Calculated properties

Task: estimate the GGA-PBEsol result for YAl2GaN4 [Pmm2] (remark: without LO-TO splitting).
Answer: ω_max(Γ) 699 cm^-1

Task: estimate the HSE12s result for Heusler TiNi2Ga [Fm-3m] (remark: without LO-TO splitting).
Answer: ω_max(Γ) 258 cm^-1

Experiment gives Si0.5Ge0.5 (diamond-type random alloy, Fd-3m) a highest zone-centre phonon of 490 cm⁻¹ (film, 300 K, Raman scattering).
Task: estimate the GFN1-xTB (tight binding) result for ordered Si0.5Ge0.5 [P3m1] (remark: without LO-TO splitting).
Answer: ω_max(Γ) 434 cm^-1

Task: estimate the HSE result for tetragonal Ge2Mo (uniaxial strain ∥ [100]: -2.4%) (remark: without LO-TO splitting).
Answer: ω_max(Γ) 279 cm^-1

Task: estimate the GGA-PBEsol result for BiCa4ISe2 [I4/mmm] (remark: without LO-TO splitting).
Answer: ω_max(Γ) 211 cm^-1

Task: estimate the GGA-PBEsol result for ordered Sc0.25Ga0.25Al0.5N [Pmm2] (+1% biaxial strain parallel to (001)) (remark: without LO-TO splitting).
Answer: ω_max(Γ) 695 cm^-1

Q: What does HSE give for As2B4PSb [R3m] (remark: without LO-TO splitting)?
A: The ω_max(Γ) is 801 cm^-1.

Task: estimate the HSE12 result for CrCu2Pd [P4/mmm] (remark: without LO-TO splitting).
Answer: ω_max(Γ) 239 cm^-1

Task: estimate the SevenNet-l3i5 (machine-learned potential) result for Ti4Cr [I4/m] (on the lattice of V4Cr) (remark: without LO-TO splitting).
Answer: ω_max(Γ) 287 cm^-1

Task: estimate the HSE result for cubic MnZrF6 [Fm-3m] (-1% biaxial strain in the (001) plane) (remark: without LO-TO splitting).
Answer: ω_max(Γ) 658 cm^-1

Q: What does r2SCAN+D3(BJ) give for As3C2Cu [Cmcm] (remark: without LO-TO splitting)?
A: The ω_max(Γ) is 981 cm^-1.

Q: What does HSE give for AlInSc [F-43m] (remark: without LO-TO splitting)?
A: The ω_max(Γ) is 302 cm^-1.

Q: What does GGA-PBEsol give for CaCuLaNi [Amm2] (remark: without LO-TO splitting)?
A: The ω_max(Γ) is 185 cm^-1.

Q: What does MACE-MPA-0 (machine-learned potential) give for Ba2OSnSr [P4/mmm] (remark: without LO-TO splitting)?
A: The ω_max(Γ) is 156 cm^-1.

Task: estimate the GGA-PBEsol result for As2Cs2Ga2O [C2/m] (remark: without LO-TO splitting).
Answer: ω_max(Γ) 617 cm^-1

Q: What does GGA-PBEsol give for CdMgS3Zn [Imm2] (remark: without LO-TO splitting)?
A: The ω_max(Γ) is 367 cm^-1.

Task: estimate the HSE result for CTi3Zn [P6_3/mmc] (remark: without LO-TO splitting).
Answer: ω_max(Γ) 789 cm^-1

Task: estimate the MACE-MPA-0 (machine-learned potential) result for Mo3Ti [Fm-3m] (remark: without LO-TO splitting).
Answer: ω_max(Γ) 260 cm^-1

Task: estimate the GGA-PBEsol result for CoZn [Pm-3m] (remark: without LO-TO splitting).
Answer: ω_max(Γ) 276 cm^-1

Q: What does HISS give for GeMo [P2_13] (remark: without LO-TO splitting)?
A: The ω_max(Γ) is 324 cm^-1.

Q: What does GGA-PBEsol give for Mg3PdSi2Y3 [P-62m] (remark: without LO-TO splitting)?
A: The ω_max(Γ) is 311 cm^-1.

Task: estimate the GGA-PBEsol result for Ir5PZr [P4/mmm] (remark: without LO-TO splitting).
Answer: ω_max(Γ) 351 cm^-1

Q: What does r²SCAN give for AsCu3S4 [P-43m] (external pressure of 0.5 GPa) (remark: without LO-TO splitting)?
A: The ω_max(Γ) is 328 cm^-1.

Q: What does r²SCAN give for AuInSb2 [P-4m2] (remark: without LO-TO splitting)?
A: The ω_max(Γ) is 187 cm^-1.

Q: What does HSEsol give for MgPd4Y [F-43m] (remark: without LO-TO splitting)?
A: The ω_max(Γ) is 302 cm^-1.

Task: estimate the GGA-PBEsol result for BrClH4O2Sr [Cm] (remark: without LO-TO splitting).
Answer: ω_max(Γ) 3422 cm^-1

Task: estimate the r²SCAN result for ordered SnS0.25Se0.25Te0.5 [R3m] (+2.4% biaxial strain parallel to (11-20)) (remark: doubtful: the cells may differ in a second way, such as a distortion that only some of them made, so their differences needn't come from the stated change; without LO-TO splitting).
Answer: ω_max(Γ) 196 cm^-1

Q: What does PET-OMat-S+D3(BJ) (machine-learned potential) give for ordered Hg0.2Zn0.8Se0.4Te0.6 [R3m] (uniaxial strain ∥ [11-20]: -1.2%) (remark: without LO-TO splitting)?
A: The ω_max(Γ) is 216 cm^-1.

Task: estimate the SevenNet-l3i5+D3(BJ) (machine-learned potential) result for Ag2MgSe4Sn [I-42m] (+1% biaxial strain parallel to (100)) (remark: without LO-TO splitting).
Answer: ω_max(Γ) 279 cm^-1

Q: What does PET-MAD-S 1.6 (machine-learned potential) give for Y2Ru2Zn [Immm] (+3.6% shear strain between [010] and [100]) (remark: without LO-TO splitting)?
A: The ω_max(Γ) is 211 cm^-1.

Q: What does PET-OMat-S (machine-learned potential) give for Fe2IrRuSn4Sr2 [C222] (remark: without LO-TO splitting)?
A: The ω_max(Γ) is 226 cm^-1.

Task: estimate the Stillinger-Weber (force field) result for Hg2Zn5S5Te2 [R3m] (remark: without LO-TO splitting).
Answer: ω_max(Γ) 442 cm^-1